Calculated properties

[DFT (r2SCAN)] perovskite lanthanum scandate, (001) in-plane biaxial strain of -0.8%: computed lowest direct band-gap energy E_dir = 4.471 eV; vs experiment: unstrained LaScO3 (Pnma): band gap = 6.0 eV (onset of optical conductivity)
[PET-OMat-S (machine-learned potential)] HgZn2S2Se (Imm2): arithmetic mean of the Voigt and Reuss shear moduli = 24.41 GPa, Hill Young's modulus E_H = 64.23 GPa, VRH Poisson's ratio = 0.315, isotropic aggregate V_P = 4.018 km/s, v_t (polycrystal) = 2.086 km/s, θ_D from elastic constants = 243.0 K
[r²SCAN+SOC] ZnAu₂Al (P4/mmm), with the lattice vectors of MgAu₂Al: average DOS within approximately ±0.2 eV of the Fermi level = 0.229 states/eV per atom, ⟨v_F⟩ = 12.82 10⁵ m/s
[DFT (PBEsol)] Hf2MnN (Cmcm): magnetic moment = 0.80 Bohr magnetons per atom
[hybrid DFT (HSE06)] TiMnIrSn (F4̄3m): E_form = -0.27 eV atom⁻¹
[HISS] WAl3 (P4/mmm): computed band gap = 0.00 eV
[DFT (r2SCAN)] BaSrAgBi (F4̄3m), (111) in-plane biaxial strain of +4.5%: strain energy E_s = 23.12 meV atom⁻¹, avg. in-plane stress (+ = tension) = 2.216 GPa
[DFT (LDA)] AuBiS₂ (R3̄m), (0001) in-plane biaxial strain of +1.5% (remark: without LO-TO splitting): maximum zone-center phonon frequency (no LO-TO splitting) = 404 cm-1
[DFT (r2SCAN)] magnesium indium sulfide (I4̄): low-frequency dielectric constant = 7.9
[hybrid DFT (HSE06)] CaLuTeSe (R3m) (remark: doubtful: it includes the strain energy of another functional's geometry): E_form = -1.73 eV atom⁻¹
[AM05] LaInSi₂ (P3̄m1), (112̄0) in-plane biaxial strain of -3%: average DOS within approximately ±0.2 eV of the Fermi level = 0.325 states/eV per atom
[SCAN+rVV10] ordered W₀.₅Mo₀.₅S₁.₇₅Se₀.₂₅ (P3m1), (0001) in-plane biaxial strain of +0.75%: avg. in-plane stress (+ = tension) = 2.252 GPa